First-principles data

When Hf3Al2 in P42/mnm is calculated with DFT (r2SCAN), the net spin moment is 0.00 μ_B/atom.

When tetragonal KEu2Ta3O10 in P4/mmm, no. 123 is calculated with r2SCAN+U, with Eu²⁺ and U = 5 eV, the energy gap Eg including the 4f states at the r2SCAN+U level is 0.60 eV.

We ran DFT (r2SCAN) on Cr2Fe3NiPt2 in Fmmm and found that its mean atomic volume is 13.0 Å³/atom.

When orthorhombic CsSmZnTe3 in Cmcm, no. 63 is calculated with the Hubbard-I limit (on PBEsol, with multiplets scaled to measurement), the f-ion valence in the Hubbard-I approximation is 3 and the Hubbard-I excitation energy for fⁿ → fⁿ⁺¹ + valence-band hole is 1.4 eV.

We ran DFT (PBE) on cubic AuZn in P2_13, no. 198 and found that its net spin moment is 0.00 μ_B/atom.

We ran hybrid DFT (HSE06) on cubic Ba2LuRuO6 in Fm-3m, no. 225 and found that its net spin moment is 0.00 μ_B/atom.

We ran r2SCAN+U on rhombohedral Zn3Ni4O8 in R-3m, no. 166 and found that its net spin moment is 0.00 μ_B/atom.

When tetragonal HfSn2O6 in P4_2/mnm, no. 136 is calculated with hybrid DFT (HSE06), the computed minimum direct band gap is 4.15 eV.

When SrAuAl2Si in I4mm is calculated with DFT (r2SCAN), the computed band gap is 0.00 eV.

When LiFeTiO4 in Cm is calculated with r2SCAN+U, the E_compound − E_competing phases is 35 meV atom⁻¹.

When hexagonal Na2Ir3Pt3B4 in P6/mmm, no. 191 is calculated with DFT (r2SCAN), the bulk modulus B0 is 210 GPa.

When orthorhombic HfMnSi2 in Pbam, no. 55 is calculated with DFT (r2SCAN), the mean atomic volume is 14.4 Å³/atom.